With GW (G₀W₀@PBEsol), we obtain for KZnP (P63/mmc) (+2% biaxial strain in the (0001) plane, other dimensions held) a calculated smallest direct gap of 1.321 eV.
Calculations on SiO2 (Ima2) (at 16 GPa) with PBE+D3 yield a calculated smallest direct gap of 5.530 eV. Experimentally, SiO2 (P42/mnm) at ambient pressure has an optical gap of 8.75 eV (single crystal, 290 K, optical absorption threshold).
Calculations on alpha-Si₃N₄ (P31c) with HSE06 hybrid DFT yield a calculated smallest direct gap of 6.194 eV. In the lab, it shows an optical gap of 5.6 eV (powder, diffuse reflectance edge).
Calculations on ordered Hf₀.₅Zr₀.₅O₂ (P-4m2) with HSE06@PBE yield a calculated smallest direct gap of 6.345 eV.
With r2SCAN meta-GGA, we obtain for Pb₂SnTiO₆ (Pmm2) a calculated smallest direct gap of 2.720 eV.
With DFT (PBE), we obtain for SrAl₂TiO₆ (I-42m) a calculated smallest direct gap of 1.661 eV.
With DFT-LDA, we obtain for Sr₂TiSnO₆ (Pmm2) (under 5 GPa pressure) a calculated smallest direct gap of 2.617 eV.
With DFT (PBE), we obtain for MgGeO₃ (C2/m) (biaxially strained by +2% in the (001) plane) a calculated smallest direct gap of 2.824 eV. As measured, unstrained MgGeO3 (Pbca) has an optical gap of 5.68 eV (polycrystal, 295 K, diffuse reflectance).
With PBEsol0, we obtain for PbSb₂Te₄ (R-3m) (biaxially strained by +4.5% in the (0001) plane) a calculated smallest direct gap of 0.738 eV.
With HSE06@PBE, we obtain for B₆N₅As (Cm) (under 4 GPa pressure) a calculated smallest direct gap of 2.189 eV.
Calculations on ordered ZnS₀.₅Se₀.₅ (P-4m2) (uniaxial [001] strain of +2.4%) with GLLB-SC yield a calculated smallest direct gap of 2.531 eV.
With DFT (PBEsol), we obtain for InGa₂N₃ (I-4m2) ([001] axis strained by +2%, remaining dimensions unchanged) a calculated smallest direct gap of 0.538 eV.
With HSE06@PBE, we obtain for Mo2S3Se (P21/m) (-1.2% biaxial strain in the (001) plane) a calculated smallest direct gap of 1.781 eV.
With PBE0, we obtain for YLuCl₆ (C2) (uniaxial [100] strain of +0.5%) a calculated smallest direct gap of 6.926 eV.
Calculations on Na3AsSe3 (P213) (-1.2% biaxial strain in the (001) plane) with DFT (PBEsol) (remark: doubtful: the k-points may have missed a band edge, or a crossing of bands) yield a calculated smallest direct gap of 2.024 eV.
Calculations on Al2SeS (P-6m2) (on the lattice of Ga2SeS) with DFT-LDA yield a calculated smallest direct gap of 2.091 eV.
With HSE06 hybrid DFT, we obtain for ScAl₃O₆ (P-3m1) a calculated smallest direct gap of 5.846 eV.
With WC, we obtain for K₂AgBr₃ (P-3m1) (fixed K₂AgCl₃ cell) a calculated smallest direct gap of 2.660 eV.
With DFT (PBE), we obtain for Zn₂HgSeTe₂ (I-4m2) a calculated smallest direct gap of 0.258 eV.
Calculations on InGa₂Al₃N₆ (P3m1) (biaxially strained by -1.6% in the (10-10) plane) with PBE0 yield a calculated smallest direct gap of 3.202 eV.
With DFT-LDA, we obtain for ordered W₀.₂₅Mo₀.₇₅S₁.₅Se₀.₅ (Pm) ([010] axis strained by +1%, remaining dimensions unchanged) a calculated smallest direct gap of 1.400 eV.
Calculations on ordered Na₂S₀.₅Se₀.₅ (P4/mmm) (biaxially strained by -1% in the (001) plane) with PBE0@PBE yield a calculated smallest direct gap of 3.910 eV.
Calculations on InGaAlSb₃ (Imm2) (uniaxial [001] strain of -1%) with DFT (PBE) yield a calculated smallest direct gap of 0.311 eV.
With HSE06@PBE, we obtain for GeSi₂N₄ (Cc) (biaxially strained by +1% in the (001) plane) a calculated smallest direct gap of 4.776 eV.
Calculations on KNbO3 (Pm-3m) with GW (G₀W₀@PBE) yield a calculated smallest direct gap of 3.299 eV.
With HSE06@PBE, we obtain for PtPdSe₃S (P2₁) ([010] axis strained by +3%, remaining dimensions unchanged) a calculated smallest direct gap of 1.417 eV.
Calculations on SrPbTiSnO₆ (Pmmm) with HSE06 hybrid DFT yield a calculated smallest direct gap of 4.074 eV.
Calculations on a sheet of TiSSe (on the lattice of ZrSSe) with HSE06 hybrid DFT yield a calculated smallest direct gap of 1.117 eV.
Calculations on Pb2ZrSnO6 (Pmm2) (+0.5% biaxial strain in the (001) plane) with DFT (PBE) yield a calculated smallest direct gap of 2.205 eV.
With WC, we obtain for Ge₂Bi₂Te₅ (Cm) (remark: doubtful: the gap is so narrow that the bands may be crossed or inverted) a calculated smallest direct gap of 0.267 eV.
With optB86b-vdW, we obtain for LiAuS₂ (Pnnm) a calculated smallest direct gap of 1.375 eV.
Calculations on tetragonal YOCl (P4/nmm) with GW (G₀W₀@PBEsol) yield a calculated smallest direct gap of 6.859 eV.